Simulation summary

Crystal, Space group, Case, Functional, Remark, Volume [Å³/atom], experimental value
B2 VRu, No. 221, -, PBE, -, 13.5, volume 13.50 Å³/atom (diffraction)
CaIrO₃, No. 63, -, optB88-vdW, -, 11.5, "volume 11.34 Å³/atom (298 K, diffraction)"
SbSBr, Pnma, -, rev-vdW-DF2, -, 26.6, volume 26.18 Å³/atom (diffraction)
wurtzite GaAs, No. 186, -, GFN1-xTB (tight binding), -, 24.1, GaAs (F-43m): volume 22.59 Å³/atom (diffraction)
KCO₂, No. 55, -, revPBE, -, 15.9, volume 14.35 Å³/atom (diffraction)
Cr₂Cu₉Sb₃, No. 6, -, PBE, -, 14.9, -
ordered MgTe₀.₂₅Se₀.₇₅, No. 215, -, r2SCAN, -, 27.9, -
Ta3Ru2Rh2Co5, Pmm2, +3% biaxial strain in the (001) plane, MACE-MPA-0 (machine-learned potential), -, 13.7, -
SiSe₂, No. 152, -0.5% biaxial strain in the (0001) plane, PBEsol, -, 24.4, unstrained SiSe2 (Ibam): volume 28.25 Å³/atom (diffraction)
TaW, No. 65, -, EAM (force field), -, 16.8, -
CaPbHfTiO₆, No. 6, at 12 GPa, PBEsol, "doubtful: the cells may differ in a second way, such as a distortion that only some of them made, so their differences needn't come from the stated change", 11.9, -
Hf₂SnPtS₈, No. 10, -2.4% uniaxial strain along [100], PBE+D3(BJ), -, 20.7, -
Na₃BiO₄, No. 65, -1.6% biaxial strain in the (001) plane, PBEsol, -, 12.7, unstrained Na3BiO4 (P2/c): volume 13.08 Å³/atom (diffraction)
Sn₂CGe, No. 160, -, PBE, -, 22.8, -
YScGaN₃, No. 156, -, PET-OMAD-S (machine-learned potential), -, 11.6, -
CoNiSn, No. 156, -, PBE, doubtful, 14.1, CoNiSn (P63/mmc): volume 12.76 Å³/atom (diffraction)
WN₂, No. 194, -2.4% uniaxial strain along [0001], PBE, -, 9.6, unstrained WN2 (R-3m): volume 13.18 Å³/atom (diffraction)
K3NaTe2O6, P-3, -2.4% biaxial strain in the (0001) plane, PBEsol, -, 17.3, -
MoSiC₂, No. 156, +0.75% biaxial strain in the (0001) plane, PBE, -, 11.8, -
As₂S₃, No. 2, -0.75% uniaxial strain along [100], MACE-MPA-0+D3(BJ) (machine-learned potential), doubtful: a label or description may not fit the structure that was computed, 24.0, unstrained As2S3 (P-1): volume 24.42 Å³/atom (diffraction)
Sr₂SeSO₂, No. 9, +2% biaxial strain in the (001) plane, PBE+D4, -, 22.2, -
AuCuV2Se4, P-6m2, at 15 GPa, PBE, -, 16.5, -
ordered Mg₀.₅Zn₀.₅H₂O₂, No. 10, -1.2% biaxial strain in the (100) plane, PBE+D3(BJ), -, 7.9, -
ordered Al₀.₇₅In₀.₂₅As, No. 215, -, GFN1-xTB (tight binding), -, 22.6, -